| Formula | Space group | Case | Functional | Remark | Result | expt. |
|---|---|---|---|---|---|---|
| NiNb3F18 | R32 | (10-14) slab | r2SCAN+rVV10 | about 0.5 eV more on a face of like energy | ionisation potential from a semi-local functional 10.07 eV; χ (semilocal DFT) 9.06 eV | - |
| B4As3S4 | P-3 | - | G0W0 with spin-orbit coupling | - | calculated band gap 1.76 eV | - |
| LiHg10MoSe4S8 | P1 | - | r2SCAN+rVV10 | - | theoretical density 7.12 g/cm3; formation energy with respect to competing phases 149 meV/atom; cohesive energy (E_coh) 2.37 eV per atom; N(E_F) 0.13 per eV per atom | - |
| Sr2Sc2O5 | R-3m | - | r2SCAN+rVV10 | - | calculated direct gap E_g^dir 3.37 eV | - |
| K2CoO3 | Cmcm | - | r2SCAN | - | total magnetic moment per atom 0.00 μ_B/atom | - |
| Y2PaRu | Pnma | (010) slab | r2SCAN | on (010), next to Y | kinetic barrier to dissociative adsorption of CH4 gas with the r2SCAN meta-GGA 0.47 eV; energy barrier for CH4 dissociation from the molecularly adsorbed state (r²SCAN) 0.61 eV; r²SCAN transition state energy for dissociative chemisorption of CH4 0.47 eV | - |
| Ru8Os8Si16H | I4mm | without spin polarization | r2SCAN | - | mean atomic volume 12.3 Å3/atom | - |
| α-B2O3 | P3121 | - | PBE0 | - | ΔH_f -2.47 eV per atom | formation enthalpy -1273.5 kJ/mol (hexagonal, 298 K) |
| CrFe2Pd4 | C2/m | (001) surface, slab: large | r2SCAN | - | adsorption energy E_ads of H at the r2SCAN level -0.41 eV; adsorption energy E_ads of O at the r2SCAN level 0.55 eV; hydrogen adsorption energy minus oxygen adsorption energy with the r2SCAN meta-GGA functional -0.96 eV | - |
| Zr5Tl6C4 | P-3m1 | - | r2SCAN | - | mean atomic volume 19.7 Å3/atom | - |
| Sr2La2As3 | R-3m | - | r2SCAN+rVV10 | - | theoretical density 4.55 g/cm3; cohesive energy (E_coh) 4.56 eV per atom; N(E_F) 0.197 per eV per atom | - |
| In2(CN2)3 | P312 | - | HSE06 | - | calculated band gap 2.44 eV | - |
| Ti2CrOs3 | P-3m1 | - | r2SCAN | - | elastic shear modulus 143 GPa; elastic modulus (E) 363 GPa | - |
| W2P | P4/nmm | - | LDA | - | theoretical density 15.52 g/cm3; formation energy with respect to competing phases 132 meV/atom; N(E_F) 0.43 per eV per atom | - |
| Nd11As12Se11 | Pm | - | r2SCAN+rVV10 | - | weighted surface energy of the Wulff shape 0.67 J/m²; Wulff area ratio A_{hkl}/A_total for the dominant form 48 %; equilibrium morphology flatness 2.05; Wulff shape elongation 1.01; energy of formation for a particle 5 nanometres in size -1.490 eV per atom | - |
| Ta19O20 | I41/amd | - | r2SCAN | - | mean atomic volume 12.4 Å3/atom | - |
| VGa2Al | I-4m2 | (111) slab | r2SCAN+rVV10 | - | work function φ 4.35 eV | - |
| monoclinic niobium oxyphosphate | - | (001) slab | r2SCAN | - | ionisation energy 7.50 eV | - |
| Zn2GeSiAs4 | I-4 | - | HSE06 with spin-orbit coupling | - | minimum direct gap minus fundamental gap from HSE06 with spin-orbit coupling 0.15 eV; HSE06 band gap reduction due to spin-orbit coupling 0.08 eV | - |
| CaCoSc2SbI4 | R3m | (0001) slab, without spin polarization | r2SCAN | - | surface formation energy 0.02 J/m² | - |
| Lu2Fe3O7 | Pnnm | - | HSE06 | - | calculated band gap 0.85 eV | - |
| La8Ta7PO32 | P1 | - | r2SCANh | - | calculated band gap 4.56 eV | - |
| LaAcB4C2 | R-3m | (0001) slab | r2SCAN | - | work function φ 2.44 eV | - |
| BiFeCl4 | P4/nnc | - | r2SCAN | - | highest magnetic moment on any atom 3.41 μ_B; magnetization 0.00 T; energy gain of the FM state over the most stable alternative spin configuration -5 meV per magnetic atom | - |
| nickel sesquioxide | R-3c | - | r2SCAN | - | elastic shear modulus 86 GPa; elastic modulus (E) 229 GPa | - |
| LiBaPdAlS4 | I-4 | - | HSE06 | - | calculated band gap 1.49 eV | - |
| Sc4Ir3Hg2 | Cmmm | - | r2SCAN | - | theoretical density 11.43 g/cm3; formation energy with respect to competing phases 18 meV/atom; cohesive energy (E_coh) 5.12 eV per atom; N(E_F) 0.35 per eV per atom | - |
| Ta2OsIr4Pd | P4/mmm | - | r2SCAN | - | compression modulus 330 GPa | - |
| TiGeF6 | P-1 | (010) surface | r2SCAN | - | surface formation energy 0.08 J/m² | - |
| Ge2P2S6 | R-3 | - | r2SCAN+rVV10 | - | theoretical density 3.00 g/cm3; formation energy with respect to competing phases 62 meV/atom; cohesive energy (E_coh) 3.61 eV per atom | - |
| iridium disulfide | P-1 | - | r2SCAN | - | mean atomic volume 18.2 Å3/atom | IrS2 (Pnma): volume 16.54 Å³/atom (diffraction) |
| NbMoN3 | Cmcm | (061) surface | r2SCAN | - | surface formation energy 1.40 J/m² | - |